When Ru2CoNiAl4 (P4mm) is calculated with TM, the volume is 12.4 Å³/atom.

When MnTe (I4/m) is calculated with DFT-r2SCAN (remark: doubtful: the cell is unstable against strain in DFT), the elastic constant C44 is 17.82 GPa, the Poisson's ratio (Hill average) is 0.339, the longitudinal speed of sound in a polycrystal is 3.183 km/s, the transverse speed of sound in a polycrystal is 1.571 km/s and the elastic Debye temperature is 175.1 K. Experimentally, MnTe (hexagonal, P63/mmc) has a longitudinal speed of sound of 3.42 km/s (82 K, in 40 kOe magnetic field), a transverse speed of sound of 1.73 km/s (321 K, in 40 kOe magnetic field) and a Debye temperature of 160 K.

When ZrGeO4 (Cmmm) is calculated with rigid-ion Morse (force field), the volume is 11.1 Å³/atom. As measured, ZrGeO4 (I41/a) has a volume of 10.41 Å³/atom (diffraction).

When Nb3Au5 (P4/mmm) is calculated with DFT-PBEsol, the volume is 17.2 Å³/atom.

We ran DFT-PBEsol on NbCo4Ti5 (P4/mmm) and found that its net moment is 0.19 μB/atom.

When Zr8Rh (I4/mmm) is calculated with DFT-PBEsol, the energy of formation is -0.13 eV/atom.

We ran M06-SX on LuBiO3 (R3c) and found that its computed band gap is 4.77 eV.

When CdPb4SSe4 (I4/m) is calculated with DFT-PBEsol (remark: doubtful), the mean electron mass is 0.18 m_e.